First-principles data

monoclinic Y2LuLaO6 [Pm], -1% [100] uniaxial strain by HSE06+BSE → n(589 nm) with excitonic effects 2.150
tetragonal AlGaBaSe4 [P4/nbm], +1.5% equibiaxial strain in (001) by HSE06+BSE → n(589 nm) with excitonic effects 2.581
rhombohedral HfPbO3 [R3c] by HSE06+BSE → n(589 nm) with excitonic effects 2.556
orthorhombic BeCdSSe [Pmn2_1], +0.8% equibiaxial strain in (001) by HSE06+BSE → n(589 nm) with excitonic effects 2.682
rhombohedral ordered Mg0.5Zn0.5Se [R3m], -1.2% equibiaxial strain in (0001) by G0W0+BSE → n(589 nm) with excitonic effects 2.651
MgTe [F-43m] by G0W0+BSE → n(589 nm) with excitonic effects 2.466
orthorhombic MgCaSeS [Amm2] by HSE06+BSE → n(589 nm) with excitonic effects 2.494
rhombohedral Zn2ScSbO6 [R3], uniaxially strained by +3.6% along [0001], zero transverse strain by HSE06+BSE → n(589 nm) with excitonic effects 2.079
cubic perovskite SrSiO3, -2.4% [110] uniaxial strain by HSE06+BSE → n(589 nm) with excitonic effects 1.977 [experimental value: unstrained SrSiO3 (monoclinic): refractive index 1.599 (at 589 nm, smaller of two listed indices)]
chalcopyrite BeSiN2 by G0W0+BSE → n(589 nm) with excitonic effects 2.153
monoclinic InTlNa2Br4 [P2/m], +1.5% [100] uniaxial strain by HSE06+BSE → n(589 nm) with excitonic effects 2.304
trigonal SiC [P3m1], +3% equibiaxial strain in (11-20) by G0W0+BSE → n(589 nm) with excitonic effects 2.696 [experimental value: unstrained SiC (hexagonal (moissanite), P63mc): refractive index 2.65 (single crystal)]
trigonal Al3PAs2 [P3m1], P = 3 GPa by HSE06+BSE → n(589 nm) with excitonic effects 3.223
tetragonal YOF [P4/nmm] by HSE06+BSE → n(589 nm) with excitonic effects 1.929 [experimental value: YOF (orthorhombic): refractive index 1.76 (at 589 nm)]
orthorhombic Al2GaN3 [Immm] by HSE06+BSE → n(589 nm) with excitonic effects 2.440 [experimental value: Al2GaN3 (alloy, P63mc): refractive index 2.174 (film, in the basal plane, prism coupling at 632.8 nm)]
orthorhombic ZnMgGeO4 [Imma] by HSE06+BSE → n(589 nm) with excitonic effects 1.911